Computed values

paramontroseite VO2 (Pnma), +1% uniaxial strain along [001]
functional: r²SCAN
longest O bond length in the first coordination shell: 2.088 Å
average transverse strain: -0.315 %

In9Cu3SrBa2 (Fmm2), in the Ba2SrAu3In9 lattice
functional: HSE
computed Eg: 0.00 eV

MoRuCu (I4mm)
functional: AM05
E_form: 0.18 eV atom⁻¹

Al4GaPAs4 (R3m)
functional: SCAN
electron effective mass: 0.33 m_e

PdSr2RaO5 (Immm), uniaxial strain ∥ [010]: +0.8%
functional: GGA-PBEsol
mean atomic volume: 15.4 Å³/atom

Zr2Ni4ZnAl (P-3m1)
functional: M06-SX
computed Eg: 0.00 eV

C5H5N3O (P-1), at 4 gigapascals
functional: rVV10
remark: without LO-TO splitting
top zone-centre optical mode: 3445 cm-1

CdPb3Te4 (R-3m), under biaxial strain of -1.2% in the (0001) plane
functional: HSE
lattice constant a: 4.478 Å
lattice parameter c: 44.86 Å
crystal density: 7.960 g cm⁻³
mean NN distance: 3.165 Å
smallest first-neighbour distance of lead: 3.224 Å
longest Pb bond length in the first coordination shell: 3.248 Å

gamma-InSe, uniaxial strain ∥ [1-100]: +2%
functional: r2SCAN+D3(BJ)
mean atomic volume: 29.8 Å³/atom

AlGa2AsP2 (C2221)
functional: GGA-PBEsol
computed Eg: 1.36 eV

ZnV2Se4 (C2/m), +1.5% biaxial strain in the (001) plane
functional: PET-OMAD-S (machine-learned potential)
mean atomic volume: 18.2 Å³/atom

Y2GaAlN4 (C2/m)
functional: PET-OMAD-S (machine-learned potential)
mean atomic volume: 11.5 Å³/atom

GaN4 (C2/m)
functional: GGA-PBEsol
DOS near EF (about ±0.2 eV): 0.303 states/eV per atom

Zn5Hg3S6Se2 (P3m1), under biaxial strain of +1.6% in the (0001) plane
functional: HSE
computed Eg: 0.84 eV

CsCdCl2Br (P4/mmm)
functional: HSE
computed Eg: 2.54 eV

Au2AgK2FrSb2 (C2/m)
functional: GGA-PBEsol
mean atomic volume: 31.4 Å³/atom

Bi4SrO6Br2 (I4/mmm)
functional: rVV10
remark: without LO-TO splitting
top zone-centre optical mode: 448 cm-1

Y3PbC (Pm-3m), -0.8% biaxial strain in the (110) plane
functional: r²SCAN
DOS near EF (about ±0.2 eV): 0.448 states/eV per atom
ΔE vs. the undeformed cell: 1.882 meV atom⁻¹
mean in-plane stress (negative in compression): -1.554 GPa

TbBa2SbO6 (Fm-3m)
functional: GGA-PBEsol
lattice constant a: 8.431 Å
crystal density: 7.218 g cm⁻³
mean NN distance: 2.216 Å
observed: a = 8.452 Å (diffraction)

Pb3MgTeS2Se (P1), at 1 gigapascals
functional: r²SCAN
mh* (harmonic average over directions): 0.273 m_e

C13H10N4S5 (C2)
functional: r2SCAN+D3(BJ)
E_form: 0.10 eV atom⁻¹

NiPdBa2Sb2 (P-6m2)
functional: MACE-MPA-0 (machine-learned potential)
elastic stiffness coefficient c44: 21.08 GPa
Poisson's ratio from the Hill-averaged bulk and shear moduli: 0.312
vL (polycrystal): 3.454 km s⁻¹
vt (polycrystal): 1.805 km s⁻¹
Debye temperature derived from elastic moduli: 194.9 K

NaCsO8BrCl (R3m)
functional: GGA-PBEsol
median optical transition energy: 10.32 eV

MgGeSbAs (Ama2), ordered C2 structure with 58% unlike-atom pairs
functional: MACE-MPA-0 (machine-learned potential)
mean atomic volume: 29.0 Å³/atom

CoMnGe (P63/mmc), uniaxial strain ∥ [11-20]: -0.75%
functional: MACE-MPA-0 (machine-learned potential)
ΔE vs. the undeformed cell: 0.530 meV atom⁻¹
uniaxial stress σ (positive in tension): -1.795 GPa

C12H36Cl12O6S6Tc3 (P-1), at 3 GPa
functional: r2SCAN+rVV10
computed Eg: 1.76 eV

ordered In0.5Ga0.5Se (P42/m)
functional: r²SCAN
mean atomic volume: 37.3 Å³/atom

KTlS (Pnma)
functional: SCAN
electron effective mass: 0.56 m_e

IrLu6TeSe (P-62c)
functional: r²SCAN
computed Eg: 0.00 eV

CO2 (P42/mnm)
functional: rVV10
mean atomic volume: 14.0 Å³/atom
observed: CO2 (Pa-3): volume 14.82 Å³/atom (150 K, diffraction)

PbNb3O6 (P6322)
functional: MACE-MPA-0 (machine-learned potential)
Voigt–Reuss–Hill shear modulus: 53.93 GPa
Young's modulus E in the Hill approximation: 142.3 GPa
elastic stiffness coefficient c11: 310.2 GPa
elastic stiffness coefficient c12: 142.2 GPa
elastic stiffness coefficient c13: 42.36 GPa
elastic stiffness coefficient c33: 184.6 GPa

Ir3Au (P4/mmm)
functional: PET-OMat-S (machine-learned potential)
remark: without LO-TO splitting
top zone-centre optical mode: 195 cm-1